Simulation summary

Formula; Space group; Theory; Remark; Cell volume per atom [Å3/atom]; measured
MnBiSe2I; C2/m, no. 12; DFT-PBEsol; -; 26.4; -
SrPb3; Pm-3m; PBE+D3(BJ); -; 31.5; SrPb3 (P4/mmm): volume = 30.84 Å³/atom (diffraction)
chalcopyrite silver thiogallate; -; DFT-PBEsol; -; 20.9; volume = 21.30 Å³/atom (diffraction)
CoNiSi2; P21, no. 4; DFT-PBE; -; 11.1; -
MgZnGeSiN4; P1, no. 1; DFT (LDA); doubtful: the cell isn't fully relaxed; 10.7; -
Zn2SeTe; P-4m2; DFT (LDA); -; 24.2; -
Fe2SiP; Pmc21, no. 26; DFT-PBEsol; -; 11.0; -
ordered NiGe0.5Si0.5; P21, no. 4; PET-OMat-S (machine-learned potential); -; 12.3; -
hexagonal lanthana; -; DFT-PBEsol; -; 15.9; La2O3 (Ia-3): volume = 18.62 Å³/atom (diffraction)
LiAgTaNbO6; R3; DFT-r2SCAN; -; 11.6; -
Cd4SSeTe2; Pmm2, no. 25; DFT-PBE; -; 31.9; -
IrPtSi2; P21/m, no. 11; DFT-PBEsol; -; 14.5; -
delta-tungsten mononitride; P-6m2, no. 187; PET-OMat-S (machine-learned potential); -; 10.4; volume = 10.23 Å³/atom (diffraction)
Sb2Se2Te; R3m, no. 160; PBE+D3; -; 28.8; volume = 28.79 Å³/atom (diffraction)
Al; Fm-3m; r2SCAN+D3(BJ); -; 15.6; volume = 16.41 Å³/atom (diffraction)
Si3C; Fmm2, no. 42; GFN1-xTB (tight binding); doubtful: it relaxed to a cell whose proportions differ from the given one's by over 8%; 16.7; -
Bi2Te2Se; R3m; PET-MAD-S 1.6+D3(BJ) (machine-learned potential); -; 32.7; -
ordered Ga0.5Al0.5N; R-3m, no. 166; DFT-PBE; -; 9.1; -
TiVSi4; F222, no. 22; DFT-PBEsol; -; 13.1; -
ordered AuAl1.25Ga0.75; P-43m, no. 215; DFT-PBE; -; 18.8; -
GeSi5; C2/m, no. 12; GFN1-xTB (tight binding); -; 22.3; -
NiRu; P4/mmm, no. 123; DFT-PBE; -; 12.4; -
Co2NiSi6; Immm; DFT-PBEsol; -; 12.6; -
SnSi7Ge7C; R3m; DFT (LDA); -; 19.9; -
LiS (lithium persulfide); P63/mmc, no. 194; DFT-PBEsol; -; 15.8; -
ZrSSe; P3m1, no. 156; PBE+D3(BJ); -; 23.1; -
ordered In0.75Al0.25N; P3m1, no. 156; PET-MAD-S 1.6 (machine-learned potential); -; 14.2; -
InAl5N6; Cm, no. 8; DFT-PBEsol; -; 11.2; -
3R-molybdenum disulphide; R3m, no. 160; MACE-MPA-0+D3(BJ) (machine-learned potential); -; 17.5; volume = 17.68 Å³/atom (diffraction)
Co3Ni2Si10; C2/m; DFT (LDA); -; 12.4; -
LuThAl6; P-6m2, no. 187; DFT-PBEsol; -; 19.7; -
Pb3HfZrTiO9; P3m1, no. 156; SevenNet-0 (machine-learned potential); -; 14.2; -